Formation energy: calculated and measured

### alpha-USi2
| source | value | notes |
|---|---|---|
| PBEsol | -0.307 eV/atom | calculated |
| PBE | -0.34 eV/atom | calculated |
| LDA | -0.265 eV/atom | calculated |
| HSE06 | -0.596 eV/atom | calculated |
| PBE+D3 | -0.367 eV/atom | calculated |
| measured | -131 kJ/mol, or -0.451 eV/atom | formation enthalpy, direct-reaction calorimetry |
| measured | -128.1 kJ/mol, or -0.4425 eV/atom | formation enthalpy, tellurium reaction calorimetry |

### Zr5Al4 (P63/mcm)
| source | value | notes |
|---|---|---|
| PBEsol | -0.428 eV/atom | calculated |
| r²SCAN+rVV10 | -0.454 eV/atom | calculated |
| r2SCAN | -0.455 eV/atom | calculated |
| HSE06 | -0.479 eV/atom | calculated |
| r²SCAN+D3(BJ)-ATM | -0.464 eV/atom | calculated |
| measured | -468 kJ/mol, or -0.5389 eV/atom | formation enthalpy, Knudsen effusion |

### rock-salt YP (Fm-3m)
| source | value | notes |
|---|---|---|
| r²SCAN+rVV10 | -1.885 eV/atom | calculated |
| r2SCAN | -1.873 eV/atom | calculated |
| PBEsol | -1.688 eV/atom | calculated |
| PBE | -1.671 eV/atom | calculated |
| LDA | -1.727 eV/atom | calculated |
| measured | -73.7 kcal/mol, or -1.6 eV/atom | formation enthalpy, NaCl type |

### rock-salt YAs
| source | value | notes |
|---|---|---|
| SevenNet-l3i5 (machine-learned potential) | -1.56 eV/atom | calculated |
| LDA | -1.661 eV/atom | calculated |
| HSE06 | -1.772 eV/atom | calculated |
| AM05 | -1.617 eV/atom | calculated |
| PBEsol | -1.594 eV/atom | calculated |
| measured | -324 kJ/mol, or -1.68 eV/atom | formation enthalpy, 298 K, thermochemical tables |

### trevorite (NiFe2O4)
| source | value | notes |
|---|---|---|
| r2SCAN | -1.414 eV/atom | calculated |
| r²SCAN+U | -1.477 eV/atom | calculated |
| measured | -1084 kJ/mol, or -1.6057 eV/atom | formation enthalpy, 298 K |
| measured | -1081.1 kJ/mol, or -1.6007 eV/atom | formation enthalpy |

### Y6WO12 (R-3)
| source | value | notes |
|---|---|---|
| r2SCAN | -3.627 eV/atom | calculated |
| r²SCAN+D3(BJ) | -3.679 eV/atom | calculated |
| PBEsol | -3.465 eV/atom | calculated |
| PBE | -3.342 eV/atom | calculated |
| BEEF-vdW | -3.434 eV/atom | calculated |
| measured | -6694 kJ/mol, or -3.6515 eV/atom | formation enthalpy |

### TaMn2 (P63/mmc)
| source | value | notes |
|---|---|---|
| PBE0 | 0.14 eV/atom | calculated |
| B3LYP | 0.095 eV/atom | calculated |
| PBEsol | -0.273 eV/atom | calculated |
| PBE | -0.222 eV/atom | calculated |
| BEEF-vdW | -0.227 eV/atom | calculated |
| measured | -43 kJ/mol, or -0.15 eV per atom | formation enthalpy, give or take 0.026, by direct synthesis calorimetry |

### PbCl2-type SnCl2
| source | value | notes |
|---|---|---|
| LDA | -1.194 eV/atom | calculated |
| r²SCAN+D4 | -1.203 eV/atom | calculated |
| HSE06 | -1.029 eV/atom | calculated |
| r2SCAN | -1.143 eV/atom | calculated |
| PBEsol | -1.055 eV/atom | calculated |
| measured | -325 kJ/mol, or -1.12 eV/atom | formation enthalpy, 298 K |
| measured | -328 kJ/mol, or -1.13 eV/atom | formation enthalpy, 298 K |
| measured | -325.1 kJ/mol, or -1.123 eV/atom | formation enthalpy, 298 K |

### Pt5Al3 (Pbam)
| source | value | notes |
|---|---|---|
| r2SCAN | -0.96 eV/atom | calculated |
| PBEsol | -0.919 eV/atom | calculated |
| PBE | -0.903 eV/atom | calculated |
| HSE06 | -1.097 eV/atom | calculated |
| PET-OMAD-S (machine-learned potential) | -0.912 eV/atom | calculated |
| measured | -704 kJ/mol, or -0.9121 eV/atom | formation enthalpy, quoted from the de Boer and Pretorius compilations |

### BiI3-type VBr3
| source | value | notes |
|---|---|---|
| r²SCAN+rVV10 | -1.164 eV/atom | calculated |
| optB88-vdW | -0.933 eV/atom | calculated |
| measured | -433.5 kJ/mol, or -1.123 eV/atom | formation enthalpy, 298 K |
| measured | -447.9 kJ/mol, or -1.161 eV/atom | formation enthalpy, 298 K |
| measured | -446 kJ/mol, or -1.156 eV/atom | formation enthalpy, 298.15 K |
| measured | -107 kcal/mol, or -1.16 eV/atom | formation enthalpy, 298 K |

### α-TeI
| source | value | notes |
|---|---|---|
| r²SCAN+D4 | -0.083 eV/atom | calculated |
| r²SCAN+rVV10 | -0.082 eV/atom | calculated |
| measured | -7.95 kJ/mol, or -0.0412 eV/atom | formation enthalpy, α, 298.15 K, vapour pressure |
| measured | -7.91 kJ/mol, or -0.041 eV/atom | formation enthalpy, α, 298.15 K, e.m.f. |

### Se2O5 (P21/c)
| source | value | notes |
|---|---|---|
| r²SCAN+D4 | -0.566 eV/atom | calculated |
| r²SCAN+rVV10 | -0.575 eV/atom | calculated |
| HSE06+D3 | -0.489 eV/atom | calculated |
| measured | -97.6 kcal/mol, or -0.605 eV/atom | formation enthalpy, 298 K |
| measured | -414.6 kJ/mol, or -0.6139 eV/atom | formation enthalpy, 298.15 K, solution calorimetry |
| measured | -414.59 kJ/mol, or -0.61385 eV/atom | formation enthalpy, 298.15 K |

### tetragonal LaOCl (P4/nmm)
| source | value | notes |
|---|---|---|
| HSE06 | -3.334 eV/atom | calculated |
| r2SCAN | -3.511 eV/atom | calculated |
| PBE0 | -3.369 eV/atom | calculated |
| PBEsol | -3.248 eV/atom | calculated |
| PBE | -3.171 eV/atom | calculated |
| measured | -1014 kJ/mol, or -3.502 eV/atom | formation enthalpy, powder, average of published experimental values |
| measured | -1018.8 kJ/mol, or -3.5197 eV/atom | formation enthalpy, tetragonal, 298 K |
| measured | -1011 kJ/mol, or -3.493 eV/atom | formation enthalpy |

### SmBi (Fm-3m)
| source | value | notes |
|---|---|---|
| r²SCAN+rVV10 | -1.194 eV/atom | calculated |
| r2SCAN | -1.187 eV/atom | calculated |
| measured | -215.9 kJ/mol, or -1.119 eV/atom | formation enthalpy, powder, 300 K, direct isoperibolic reaction calorimetry |

### MgTi2O5 (Cmcm)
| source | value | notes |
|---|---|---|
| r2SCAN | -3.169 eV/atom | calculated |
| measured | -2509.3 kJ/mol, or -3.251 eV/atom | formation enthalpy, 298 K, solution calorimetry |
| measured | -2509 kJ/mol, or -3.251 eV/atom | formation enthalpy, 298 K, NIST-JANAF thermochemical tables |
| measured | -2508.1 kJ/mol, or -3.2493 eV/atom | formation enthalpy, 298 K |
| measured | -2508 kJ/mol, or -3.249 eV/atom | formation enthalpy, powder, 298 K, quoted from thermochemical tables |

### cubic K2SiF6 (Fm-3m)
| source | value | notes |
|---|---|---|
| PBE0 | -3.303 eV/atom | calculated |
| r2SCAN | -3.418 eV/atom | calculated |
| HSE06 | -3.296 eV/atom | calculated |
| PBEsol | -3.191 eV/atom | calculated |
| PBE | -3.143 eV/atom | calculated |
| measured | -2956 kJ/mol, or -3.4041 eV/atom | formation enthalpy, 298 K |
| measured | -2956 kJ/mol, or -3.404 eV/atom | formation enthalpy, 298.15 K, National Bureau of Standards evaluated thermochemical data |